First-principles data

Within DFT (r2SCAN), monoclinic Cd2 Hg1 Te4 Zn1 (Pm) is found to have an average distance between Cd and its 4 nearest neighbours of 2.835 Å and an average distance between Hg and its 4 nearest neighbours of 2.827 Å.
Within r²SCAN+D3(BJ), FrNa2AsO4 (I-42m) is found to have a low-frequency dielectric constant of 6.6.
trigonal Fe1 Mn2 Pt9 (P-3m1) was studied in DFT (PBEsol), where its calculated E_gap equals 0.00 eV.
Within r²SCAN+D3(BJ), rhombohedral Pt3 Se2 Te4 (R3) is found to have a formation energy per atom of -0.42 eV per atom.
β-V2O5 (P2_1/m) (under biaxial strain of +2.4% in the (001) plane, other dimensions fixed) was studied in rVV10, where its calculated smallest valence-to-conduction band gap at the same k-point equals 1.680 eV. When unstrained V2O5 (Pmmn) is measured, the smallest direct gap is 2.3 eV (powder, diffuse reflectance).
Within DFT (r2SCAN), HfSc2Mn3Ge3 (Amm2) is found to have a formation energy per atom of -0.67 eV per atom.
Within DFT-LDA, ZrNiSi (P63mc) (on the lattice of TiNiSi) is found to have an average DOS within approximately ±0.2 eV of the Fermi level of 0.249 states/eV per atom.
Within hybrid DFT (HSE06), monoclinic Cd2 P1 Sb3 Si2 (C2) is found to have an average distance between Sb and its 4 nearest neighbours of 2.699 Å.